Computed values

DFT (PBEsol) gives GeSi2 (P-3m1) (-1.2% uniaxial strain along [1-100]) a mh* (harmonic average over directions) of 0.172 m_0, an E(ε) − E(0) of 1.461 meV per atom and a stress along the uniaxial loading direction (positive for tension) of -1.821 GPa.
In experiments on TiO2 (phase not stated), the bulk modulus is 214 GPa. Buckingham (force field) predicts that titanium dioxide (P3221) has a compression modulus of 75 GPa.
SevenNet-l3i5 (machine-learned potential) gives Mg5ZnO6 (C2/m) an atomic volume of 9.7 A^3/atom.
SevenNet-l3i5 (machine-learned potential) gives ZrW2TaSi4 (Pm) an atomic volume of 15.3 A^3/atom.
DFT (PBEsol) gives CoV2RuO6 (R3) (-1% biaxial strain in the (0001) plane) a net magnetization of 0.30 Bohr magnetons per atom.
GFN1-xTB (tight binding) predicts that WMoS2Se2 (Cm) (+2.4% uniaxial strain along [001]) has an atomic volume of 18.4 A^3/atom.
PBE+D3(BJ) predicts that YPbPI2 (P-6m2) (at 2 GPa) has a lattice parameter along the a axis of 4.414 angstrom, a c of 11.20 angstrom, a density ρ of 5.104 g/cm³, an average distance from each atom to its closest neighbor of 2.981 angstrom, a minimum distance from Y to its nearest neighbors of 2.549 angstrom and a first-shell Y bond distance (max.) of 2.549 angstrom.
DFT-LDA gives ZnGeN2 (P3m1) (+2.4% uniaxial strain along [11-20], other dimensions held) a minimum optical phonon frequency ω_min at the Γ point (imaginary modes negative) of 120.5 cm⁻¹.
GW (G₀W₀@PBE) predicts that InAlPAs (Pmm2) (at 0.5 GPa) has a theoretical direct band gap of 1.459 eV.
PET-OMat-S (machine-learned potential) predicts that NiCd4 (I4/mmm) has a heat of formation of 0.09 eV/atom.
HSE06 hybrid DFT predicts that Hf3SiGe2O12 (P2) has a theoretical direct band gap of 6.060 eV.
DFT (PBE) gives calcium carbonate (Pnma) an effective mass of electrons of 1.40 m_0.
DFT (PBE) gives Sr2AgAuAs2 (P-6m2) an average DOS within approximately ±0.2 eV of the Fermi level of 0.031 states/eV per atom.
PBE+D3(BJ) predicts that beta-tin (-1.6% uniaxial strain along [110]) has an average DOS within approximately ±0.2 eV of the Fermi level of 0.466 states/eV per atom, an avg. Fermi velocity vF of 12.86 10⁵ m/s, an E(ε) − E(0) of 1.736 meV per atom and a stress along the uniaxial loading direction (positive for tension) of -1.182 GPa.
DFT (PBEsol) gives CdPbS2 (P4/mmm) a heat of formation of -0.20 eV/atom.
Experimentally, unstrained SnO2 (P42/mnm) has a volume of 11.91 Å³/atom (diffraction). DFT-LDA gives rutile tin dioxide (P42/mnm) (+1.5% uniaxial strain along [001]) an atomic volume of 11.8 A^3/atom.
DFT-LDA predicts that WTi3O8 (Cm) has an atomic volume of 11.0 A^3/atom.
Experiment gives BN (R3m) a highest zone-centre phonon of 1366 cm⁻¹ (rhombohedral, ABC stacking, powder, Raman spectroscopy). GFN1-xTB (tight binding) predicts that r-boron nitride (R3m) (remark: without LO-TO splitting) has a highest-frequency Γ mode without LO–TO splitting of 1255 cm⁻¹.
DFT (PBEsol) gives CdZn2SeTe2 (Cm) (-1.2% biaxial strain in the (010) plane) an atomic volume of 27.4 A^3/atom.
DFT (PBEsol) gives WMo (Imma) (+2.4% uniaxial strain along [010], other dimensions held) an average DOS within approximately ±0.2 eV of the Fermi level of 0.545 states/eV per atom, an E(ε) − E(0) of 12.96 meV per atom and a stress along the uniaxial loading direction (positive for tension) of 11.00 GPa.
MACE-MPA-0 (machine-learned potential) predicts that Hf2SnGeO8 (Immm) (at 5 GPa) has a minimum optical phonon frequency ω_min at the Γ point (imaginary modes negative) of 54.70 cm⁻¹.
DFT-LDA predicts that scandium aluminate (R3) has a theoretical electronic band gap of 4.31 eV.
HSE06 hybrid DFT predicts that ZrTi3N4 (Pm-3m) has a theoretical electronic band gap of 0.00 eV.
MACE-MPA-0+D3(BJ) (machine-learned potential) predicts that Li2SnTeO6 (R3) has a second-order elastic constant C44 of 99.47 GPa, a Poisson's ratio (Voigt–Reuss–Hill average) of 0.242, a longitudinal wave speed cL in a polycrystal of 6.670 km s⁻¹, a transverse elastic wave velocity in the polycrystal of 3.891 km s⁻¹ and an elastic-constant Debye temperature TD of 587.0 K.